DFT results

- AgCl, (001)-oriented film, ~11 Å thick, outermost Ag replaced by Cu: PBEsol IP 5.22 eV
- InGa2Al3N6 (P31m): r2SCAN highest zone-center phonon frequency of the computed cell 722.9 cm⁻¹, E_mix (ref. GaAlN2 and InAlN2, both P3m1) -8.485 meV/atom
- L12 NaPb3, (111) surface plane, 16.8 Å slab: PBEsol surface energy 0.42 J m⁻²
- monoclinic Cd5SSe2Te2 (#8): PBE (remark: doubtful) m_h* (harmonic average over directions) 0.136 m_0
- trigonal NbMo2 (#164): PBE atomic volume 16.5 Å3/atom
- cubic HgTe (#216): RPBE atomic volume 38.6 Å3/atom [expt.: volume 33.50 Å³/atom (diffraction)]
- GeO2, (101)-oriented film, ~7 Å thick, outermost O replaced by Se: LDA IP 5.39 eV
- orthorhombic Ta2O5 (#65), (010) surface plane, 6.5 Å slab: LDA calculated minimum direct band gap 2.912 eV [expt.: bulk Ta2O5 (Amm2): band gap 4.0 eV (powder, diffuse reflectance)]
- orthorhombic CoNiGeSi (#26), (010) surface plane, 5.9 Å slab: PBEsol electronic DOS in a window of about ±0.2 eV centered on the Fermi energy 0.541 states/eV per atom
- Mg2AgZn (Fm-3m), Cd substituting for Ag, 1 in 8: PBEsol (remark: doubtful: it includes the strain energy of another functional's geometry) substitution energy 0.42 eV
- cubic CuAlCr4S8 (#216), neutral sulfur vacancy (V_S) (next to 1 Al and 3 Cr), supercell of 28 atoms: PBE average nearest-neighbor outward relaxation at the defect site -0.078 angstrom, displacement d_max of the most displaced host atom 0.364 angstrom
- orthorhombic TiSi (#65): PBE atomic volume 14.6 Å3/atom